First-principles data

r²SCAN predicts that interstitial H in Cr₁₂FeSi₂₆ (space group I4/m, #87) has a binding energy of one added H atom of -1.43 eV, a volume that one added H atom takes up of 3.8 Å³ and a change of the cell's net moment with one H atom added of 0.44 μB. r²SCAN predicts that the BaLaSe₂ (10-14) surface (space group R-3m, #166) has a surface energy of 0.46 J/m2. the study of adsorption in HSE06+D4 (starting from r2SCAN's structures) gives the CuAg₅ (11-21) surface (space group P-62m, #189) an adsorption energy of CO by HSE06+D4 of -0.86 eV. HSE06 predicts that Li3Ga2N3 (space group R-3m) has a calculated least direct gap of 1.98 eV and a density of 3.97 g/cm³. an estimate of Ce³⁺'s light (PBEsol ΔSCF and a learned potential's force constants) predicts that gadolinium scandate (GdScO₃) (space group Pnma, #62) has an estimated Stokes shift of Ce³⁺ of 0.47 eV and an estimated width of each of Ce³⁺'s two emission bands at 300 K of 275 meV. HSE06, as a correction to r2SCAN+rVV10 gives the (0001) surface of boron monoselenide (BSe) (space group P-3m1, #164) an ionisation energy by HSE06 of 5.15 eV and an electron affinity by HSE06 at the most stable face of 2.66 eV. r²SCAN predicts that HfTi3C4 (space group Pm-3m) has a volume of 10.8 Å³/atom. r²SCAN predicts that the Ca₂B₂S₅ (001) surface (space group C2/c, #15) has a surface energy of 0.46 J/m2. r²SCAN predicts that lithium hafnate (Li₂HfO₃) (space group C2/c, #15) has a bulk modulus of 114 GPa. r²SCAN gives TiRu4Al5 (space group Cmmm) a bulk modulus of 198 GPa. r2SCAN+U predicts that NiTi(PO₄)₂ (space group Pnnm, #58) has a calculated band gap once filled with Li of 2.15 eV. PBEsol predicts that HfPd2Ag2 (space group Cmmm) has an energy of formation of -0.46 eV/atom. HSE06 predicts that Sr₄Be₂Sb₂S₃ (space group P-3m1, #164) has a calculated least direct gap of 1.86 eV and a calculated band gap with spin-orbit coupling of 0.68 eV. r²SCAN predicts that AlCr₂VO₆ (space group R3, #146) has a net moment of 0.20 μB/atom. r²SCAN gives SnGe2 (space group Imma) a shear modulus of 38 GPa and a Young's modulus of 93 GPa. ensemble Monte Carlo (on r2SCAN's valleys corrected by HSE06) predicts that GaAl3O6 (space group R-3) (bands: hse06, direction: fastest, kelvin: 300, field: 100, length: 50) has a maximum drift velocity of electrons of 2.33 10⁷ cm/s, a field at which electrons reach 90% of their maximum velocity of 670 kV/cm, a drift velocity of electrons at 100 kV/cm of 1.19 10⁷ cm/s, a mean energy of electrons at 100 kV/cm of 0.057 eV, a mean velocity of electrons over their first 50 nm at 100 kV/cm of 1.12 10⁷ cm/s and an electron mobility along the field by Monte Carlo of 290 cm²/(V s). band alignment (HSE06, as a correction to r2SCAN+rVV10) predicts that the Pr₆OsBr₁₀ (001) surface (space group P-1, #2) (remark: 4f levels left out) has a limiting barrier from GaAs by HSE06 of -1.04 eV, a barrier for holes from GaAs by HSE06 at the most stable face of -1.04 eV and a barrier for electrons from GaAs by HSE06 at the most stable face of 0.07 eV. r²SCAN gives Cu₃In₅Sb₂S₆ (space group I-43m, #217) a net moment of 0.00 μB/atom. r²SCAN predicts that Rh₂Pt₄Si₃ (space group I4/mmm, #139) has an energy of formation of -0.83 eV/atom. r²SCAN gives TlBa₂ReO₆ (space group R-3, #148) a volume of 16.9 Å³/atom. RPBE gives the (114) surface of TiAl2Ge (space group I4/mmm) an adsorption energy of OH by RPBE of -0.96 eV, an adsorption energy of Cl by RPBE of -1.06 eV and an adsorption energy of Cl less that of OH by RPBE of -0.10 eV. HSE06 predicts that tetragonal scheelite bismuth vanadate has a calculated least direct gap of 3.49 eV, a density of 7.08 g/cm³ and an energy above competing phases of 25 meV/atom. Measurements on BiVO4 (pucherite, Pbcn) find a density of 6.57 g/cm³. derived from r2SCAN, and from the RPA on the lowest face (on RPBE's orbitals, with r2SCAN's relaxation) predicts that CuScHf2N4 (space group P-3m1) has a Griffith toughness by the RPA of 0.73 MPa √m. optB86b-vdW gives InSiS3 (space group P-31m) a calculated least direct gap of 1.89 eV.